Simulation summary

[r2SCAN+rVV10] GaCo3Sc2 (R-3m), -0.5% strain applied along the [1-100] axis: DOS near EF (about ±0.2 eV) = 1.142 states/eV per atom, strain energy = 0.220 meV atom⁻¹, σ_uniaxial (tensile > 0) = -0.970 GPa
[r2SCAN] Rh2PtCu3 (Amm2), +4.5% shear strain between [100] and [010]: DOS near EF (about ±0.2 eV) = 1.076 states/eV per atom, strain energy = 8.179 meV atom⁻¹, shearing stress = 4.520 GPa
[r2SCAN+D4] Sb4Te3 (R-3m), pressurized to 1.5 GPa: DOS near EF (about ±0.2 eV) = 0.083 states/eV per atom
[PBEsol] β-elemental tin, (100) biaxial strain, ε = -1.2%: DOS near EF (about ±0.2 eV) = 0.461 states/eV per atom, mean magnitude of the group velocity on the Fermi surface = 13.00 10⁵ m/s, directionally averaged bare plasma frequency = 9.314 eV, ⟨ρλ⟩ (orientational average) = 8.026 10⁻¹⁶ Ω m², strain energy = 0.572 meV atom⁻¹, average in-plane normal stress (+ tensile, − compressive) = -0.779 GPa
[EV93] V2HfS3Se3 (P3m1): DOS near EF (about ±0.2 eV) = 0.370 states/eV per atom, electron spin polarization in an energy window around EF = 84.69 %, maximum local spin moment = 1.254 Bohr magnetons
[PBEsol] Al4CuIr2 (R-3m), +1.5% shear deformation between [1-100] and [11-20]: DOS near EF (about ±0.2 eV) = 0.256 states/eV per atom, strain energy = 0.787 meV atom⁻¹, shearing stress = 1.165 GPa
[WC] LaMg3 (Pm-3m): DOS near EF (about ±0.2 eV) = 1.126 states/eV per atom, mean magnitude of the group velocity on the Fermi surface = 3.214 10⁵ m/s
[r2SCAN+rVV10] Pt2Sc3Mg3 (P-62m) (remark: doubtful): DOS near EF (about ±0.2 eV) = 0.672 states/eV per atom
[HSE12s] AlAgZr2 (I4/mmm): DOS near EF (about ±0.2 eV) = 0.702 states/eV per atom, mean magnitude of the group velocity on the Fermi surface = 4.440 10⁵ m/s
[LDA] Mn3Ge (I4/mmm), (100) biaxial strain, ε = -0.5% (remark: not the ground state): DOS near EF (about ±0.2 eV) = 1.114 states/eV per atom, mean magnitude of the group velocity on the Fermi surface = 2.151 10⁵ m/s, electron spin polarization in an energy window around EF = 8.47 %, maximum local spin moment = 1.464 Bohr magnetons [lab value: unstrained Mn3Ge (D0_22, I4/mmm): ordered moment 3.4 μB (for Mn, 298 K, composition Mn3.4Ge, site I)]
[r2SCAN+SOC] AuNb2Hf (P4/mmm): DOS near EF (about ±0.2 eV) = 0.745 states/eV per atom
[r2SCAN] HfPtNiZn (F-43m): DOS near EF (about ±0.2 eV) = 0.529 states/eV per atom, mean magnitude of the group velocity on the Fermi surface = 5.478 10⁵ m/s
[MS-B86bl] PtPd2Nb (P4/mmm): DOS near EF (about ±0.2 eV) = 1.354 states/eV per atom, mean magnitude of the group velocity on the Fermi surface = 2.447 10⁵ m/s
[LAK] La2Pd2GaAs (P-6m2): DOS near EF (about ±0.2 eV) = 0.744 states/eV per atom
[LDA+SOC] L12 Rh3Nb: DOS near EF (about ±0.2 eV) = 0.577 states/eV per atom
[r2SCAN-L] AuHf4C2As (P-6m2): DOS near EF (about ±0.2 eV) = 0.432 states/eV per atom
[PBEsol] PbSnGe3Si3 (Pm): DOS near EF (about ±0.2 eV) = 0.073 states/eV per atom
[r2SCAN-L] In4Cu (Pm-3m) (remark: doubtful): DOS near EF (about ±0.2 eV) = 0.388 states/eV per atom
[PBEsol] PdSrAs (P63/mmc): DOS near EF (about ±0.2 eV) = 0.712 states/eV per atom, directionally averaged bare plasma frequency = 4.632 eV, free-carrier plasma energy in the ab plane = 5.585 eV, Drude plasma frequency for light polarized along c = 1.408 eV, ⟨ρλ⟩ (orientational average) = 15.06 10⁻¹⁶ Ω m², basal-plane ρλ = 11.12 10⁻¹⁶ Ω m²
[HSEsol+SOC] Heusler Zn2AgAu: DOS near EF (about ±0.2 eV) = 0.207 states/eV per atom, mean magnitude of the group velocity on the Fermi surface = 16.08 10⁵ m/s
[AM05] SnIn (P4/mmm): DOS near EF (about ±0.2 eV) = 0.526 states/eV per atom
[MS0] CdAgCa2 (P4/mmm), using the Ca2AgIn cell parameters: DOS near EF (about ±0.2 eV) = 0.734 states/eV per atom, mean magnitude of the group velocity on the Fermi surface = 5.706 10⁵ m/s
[LAK] ZrSiCSn (P3m1): DOS near EF (about ±0.2 eV) = 0.480 states/eV per atom, mean magnitude of the group velocity on the Fermi surface = 3.104 10⁵ m/s
[r2SCAN+D3(BJ)] MnLaSi (P4/nmm): DOS near EF (about ±0.2 eV) = 0.540 states/eV per atom, electron spin polarization in an energy window around EF = -76.54 %, maximum local spin moment = 2.455 Bohr magnetons [lab value: ordered moment 3.27 μB (for Mn, at 1.4 K, by neutron diffraction, on a polycrystal)]
[LDA] AgNb5 (Cmmm), +3% strain applied along the [100] axis: DOS near EF (about ±0.2 eV) = 0.966 states/eV per atom
[HSE06] TiLuGe (P4/nmm): DOS near EF (about ±0.2 eV) = 0.578 states/eV per atom
[PBEsol+SOC] MoVSSe3 (P3m1): DOS near EF (about ±0.2 eV) = 0.259 states/eV per atom, maximum local spin moment = 0.807 Bohr magnetons, magnitude of the largest atomic orbital magnetic moment = 0.011 Bohr magnetons
[r2SCAN] ZrHf2S4Te2 (P3m1), pressurized to 4 GPa: DOS near EF (about ±0.2 eV) = 0.208 states/eV per atom
[r2SCAN] TiAu2 (I4/mmm), +1.6% uniaxial strain along [100]: DOS near EF (about ±0.2 eV) = 0.453 states/eV per atom, mean magnitude of the group velocity on the Fermi surface = 3.291 10⁵ m/s, electron spin polarization in an energy window around EF = 42.17 %, maximum local spin moment = 0.477 Bohr magnetons, strain energy = 0.055 meV atom⁻¹, σ_uniaxial (tensile > 0) = -0.099 GPa
[r2SCAN] MgMo4GeC2 (P-6m2): DOS near EF (about ±0.2 eV) = 0.473 states/eV per atom
[rSCAN] Hf2SnN (R-3m), on the lattice of Ti2SnN: DOS near EF (about ±0.2 eV) = 0.393 states/eV per atom, mean magnitude of the group velocity on the Fermi surface = 6.879 10⁵ m/s
[r2SCAN] Pd3Ca2 (Immm): DOS near EF (about ±0.2 eV) = 0.326 states/eV per atom, directionally averaged bare plasma frequency = 3.680 eV, ⟨ρλ⟩ (orientational average) = 23.57 10⁻¹⁶ Ω m²